DFT results

1. Nowotny–Juza LiZnAs: DFT-PBEsol V/N 17 A^3/atom
2. Mg3As2 in Pn-3m, #224, ε_biax = +1.6% in the (001) plane: DFT (LDA) V/N 23 A^3/atom [observed: unstrained Mg3As2 (Pn-3m): volume = 22.70 Å³/atom (diffraction)]
3. cubic perovskite SrHfO3, P = 3 GPa: DFT (LDA) V/N 13 A^3/atom
4. AgGa in Cmmm: DFT-PBEsol V/N 17 A^3/atom [observed: AgGa (Pm-3m): volume = 15.94 Å³/atom (diffraction)]
5. K2CuFeF6 in P4/mmm: DFT-PBE V/N 15 A^3/atom
6. Nb3Te5Se in Cm: DFT (r2SCAN) V/N 26 A^3/atom
7. rock-salt ZnO, ε_biax = -2% in the (111) plane: DFT (LDA) V/N 9 A^3/atom [observed: unstrained ZnO (P63mc): volume = 11.90 Å³/atom (293 K, diffraction)]
8. In2O3 in P-4m2, #115: DFT (r2SCAN) V/N 14 A^3/atom [observed: In2O3 (R-3c): volume = 12.61 Å³/atom (diffraction)]
9. Sn2SiGe3 in Imm2, #44, ε_biax = +0.5% in the (001) plane: DFT (LDA) V/N 25 A^3/atom
10. LaAgTi2O6 in P4/mmm, #123: MACE-MPA-0+D3(BJ) (machine-learned potential) V/N 12 A^3/atom
11. AgNi2Al in P3m1, #156, ε_biax = -1.2% in the (10-10) plane: EAM (force field) V/N 14 A^3/atom
12. ZrSiC2 in P6_3mc, #186, ε_biax = -1% in the (0001) plane: PET-OMAD-S (machine-learned potential) V/N 13 A^3/atom
13. ordered PtGe0.125Si0.875 in Cm, #8: DFT-PBEsol V/N 15 A^3/atom
14. PdAuSn8 in C222, #21, ε_biax = +0.8% in the (010) plane: rSCAN V/N 25 A^3/atom
15. ordered GaTe0.5Se0.5 in R3m, #160, ε_biax = -2.25% in the (0001) plane: PBE+D3(BJ) V/N 26 A^3/atom
16. CoNi3 in Cmmm, #65: MACE-MPA-0 (machine-learned potential) V/N 11 A^3/atom